Calculated properties

ZrTi3 (Cmcm) by rev-vdW-DF2 => calculated band gap Eg 0.00 eV; vs measured: Ti0.75Zr0.25 (alloy, α (hcp), P63/mmc): band gap 0 eV (a metal, no gap)
rhombohedral Cs2K2ZnP2 (#166), -0.75% biaxial strain in the (11-20) plane by PBEsol => elastic strain energy 0.439 meV atom⁻¹, mean in-plane stress (negative in compression) -0.256 GPa
monoclinic Ca2Mg2AgAu3Zn2 (#5) by PBEsol => DOS within ~0.4 eV of EF 0.434 states/eV per atom, highest phonon frequency at q = 0 for the cell used in the calculation 259.4 cm^-1, E_mix (ref. CaMgAu2Zn and CaMgAg2Zn, both I-4m2) -1.802 meV atom⁻¹
triclinic Si2MoWO10 (#2) by HSE06 => highest phonon frequency at q = 0 for the cell used in the calculation 1114 cm^-1
hexagonal Cu3Sn (#194), -2% biaxial strain in the (0001) plane by r²SCAN => mean atomic volume 13.8 Å^3/atom; vs measured: unstrained Cu3Sn (Cmcm): volume 14.27 Å³/atom (293 K, diffraction)
L12 trinickel aluminide, +2.4% biaxial strain in the (110) plane by r²SCAN => DOS within ~0.2 eV of EF 0.577 states/eV per atom, mean Fermi speed 3.056 10⁵ m/s, spin polarisation of the electronic states near the Fermi level -62.24 %, maximum local spin moment 0.362 μB, elastic strain energy 15.78 meV atom⁻¹, mean in-plane stress (negative in compression) 9.200 GPa; vs measured: unstrained Ni3Al (cubic Cu3Au type (L1_2), Pm-3m): ordered moment 0.075 μB (for Ni, magnetisation)
monoclinic Na2YAsO4 (#10) by r²SCAN => mean atomic volume 12.9 Å^3/atom
hexagonal SnFe3Ge2 (#191) by PBEsol+DMFT => max. long-lived d moment (PM state) 1.200 μB, largest equal-time local magnetic moment of any d shell 2.019 μB, quasi-particle mass in units of the bare band mass 2.888
TaTiCo4Al4 (Cmmm) by PBEsol => mean atomic volume 13.1 Å^3/atom
tetragonal LiLa2AuO2Te2 (#115) by HISS => mean atomic volume 21.7 Å^3/atom
orthorhombic Mn3FeAl6 (#38) by r²SCAN (remark: doubtful: it relaxed to a cell whose proportions differ from the given one's by over 8%) => mean atomic volume 13.7 Å^3/atom
tetragonal Cs3RbN6Cl2 (#75) by r²SCAN => lowest optical-branch frequency at the BZ center (negative for an imaginary mode) 38.92 cm^-1, relative permittivity εr (electronic contribution, averaged over directions) 2.595, mean long-wavelength refractive index 1.611, ne − no -0.096
Pt3Cd2 (P-3m1) by HSE06 (remark: without LO-TO splitting) => highest Γ-point phonon frequency 185 cm^-1
hexagonal ScTiRu (#189) by HSE03 => DOS within ~0.2 eV of EF 0.931 states/eV per atom
InGa3Te2S2 (P3m1) by optPBE-vdW (remark: without LO-TO splitting) => highest Γ-point phonon frequency 280 cm^-1
orthorhombic BaSnZnSb2 (#36), at 2 GPa by PET-OMAD-S (machine-learned potential) (remark: without LO-TO splitting) => highest Γ-point phonon frequency 158 cm^-1
orthorhombic KBa2BiO5 (#71) by r²SCAN => relative permittivity εr (electronic contribution, averaged over directions) 3.924, mean long-wavelength refractive index 1.981
alpha-magnesium dichloride, +3.6% shear strain between [1-100] and [11-20] by PBEsol+D3 => elastic strain energy 2.350 meV atom⁻¹, tangential stress 0.984 GPa
monoclinic Cs2NaTaTe3Se (#8) by PBEsol => calculated band gap Eg 1.35 eV
rhombohedral ordered In0.75Al0.25P (#160), +0.75% shear strain between [11-20] and [0001] by HSE06 => calculated direct gap Eg,dir 1.907 eV; vs measured: In0.75Al0.25P (alloy, P63mc): band gap 2.05 eV (nanostructure, 300 K, cathodoluminescence)
orthorhombic zinc germanium dinitride, +2.25% biaxial strain in the (001) plane by PBEsol => lowest optical-branch frequency at the BZ center (negative for an imaginary mode) 125.2 cm^-1, relative permittivity εr (electronic contribution, averaged over directions) 6.226, mean long-wavelength refractive index 2.495; vs measured: ZnGeN2 (Pna21): refractive index 2.46 (film, at 632.8 nm, along c, ellipsometry)
orthorhombic IrPdO4 (#65) by r²SCAN => DOS within ~0.2 eV of EF 0.313 states/eV per atom, spin polarisation of the electronic states near the Fermi level 3.01 %, maximum local spin moment 0.500 μB
monoclinic Pb2CdSnSe4 (#10) by MACE-MPA-0 (machine-learned potential) => formation energy per atom -0.51 eV atom⁻¹
hexagonal CsCuS (#194) by PET-OMAD-S (machine-learned potential) => elastic modulus C44 23.06 GPa, polycrystalline Poisson's ratio ν (Hill average) 0.231, speed of sound (longitudinal, polycrystalline) 4.023 km s⁻¹, transverse wave speed cT in a polycrystalline solid 2.381 km s⁻¹, Debye temperature ΘD from the average sound velocity 271.4 K